formula; space group; case; functional; remark; result; experimental value
cubic Ca2Sn; #225; -; DFT-HSE06; -; "computed widest gap near the Fermi level 1.049 eV; computed gap between filled and empty levels 1.049 eV"; Ca2Sn (PbCl2 type, Pnma): band gap 0.9 eV
Cu2SiS3; Cm; Se substituting for S (next to 3 Cu and 1 Si), 1 in 18; GW (G0W0 from r2SCAN); -; "computed widest gap near the Fermi level 1.847 eV; computed gap between filled and empty levels 1.847 eV"; undoped Cu2SiS3 (Cc): band gap 2.56 eV (powder)
CdCoC2O6; R-3; -; LC-ωPBE; doubtful; computed widest gap near the Fermi level 10.02 eV; -
Ba2WO5; #62; Ca replacing W (CaW), substituted fraction x = 1/4; MS-B86bl; -; "computed widest gap near the Fermi level 2.162 eV; computed gap between filled and empty levels 0.396 eV"; undoped Ba2WO5 (Pnma): band gap 3.9 eV (powder, UV-vis diffuse reflectance)
In3GaSe2S2; Pm; P substituting for S (site 1 of 4), 1 in 8; HSE06+D3(BJ); -; "computed widest gap near the Fermi level 1.064 eV; computed gap between filled and empty levels 0.000 eV"; -
K4AuCuAs2; C2/m; Hg substituting for Au, 1 in 4; DFT-PBEsol; -; "computed widest gap near the Fermi level 0.838 eV; computed gap between filled and empty levels 0.000 eV"; -
Ba3NiSb2O9; P-3m1; Hf substituting for Sb, 1 in 4; DFT-r2SCAN; -; "computed widest gap near the Fermi level 1.178 eV; computed gap between filled and empty levels 0.000 eV"; -
BiInS3; #62; -; evGW0@r2SCAN; -; "computed widest gap near the Fermi level 2.285 eV; computed gap between filled and empty levels 2.285 eV"; BiInS3 (Pnma): band gap 1.3 eV (film, 500 nm, optical absorption)
BaPbZr2O6; #8; -; DFT-PBEsol; -; "computed widest gap near the Fermi level 3.431 eV; computed gap between filled and empty levels 3.431 eV"; -
MgGeP2; #122; -; GW (G0W0 from r2SCAN); -; "computed widest gap near the Fermi level 1.945 eV; computed gap between filled and empty levels 1.945 eV"; MgGeP2 (sphalerite, F-43m): band gap 2.0 eV
InAsO4; #63; Sn replacing In (SnIn), substituted fraction x = 1/8; DFT-HSE06; -; "computed widest gap near the Fermi level 3.075 eV; computed gap between filled and empty levels 0.000 eV"; -
w-BN; -; As replacing N (AsN), substituted fraction x = 1/36; GFN1-xTB (tight binding); -; "computed widest gap near the Fermi level 8.053 eV; computed gap between filled and empty levels 8.053 eV"; undoped BN (phase not stated): band gap 6.4 eV (300 K, indirect)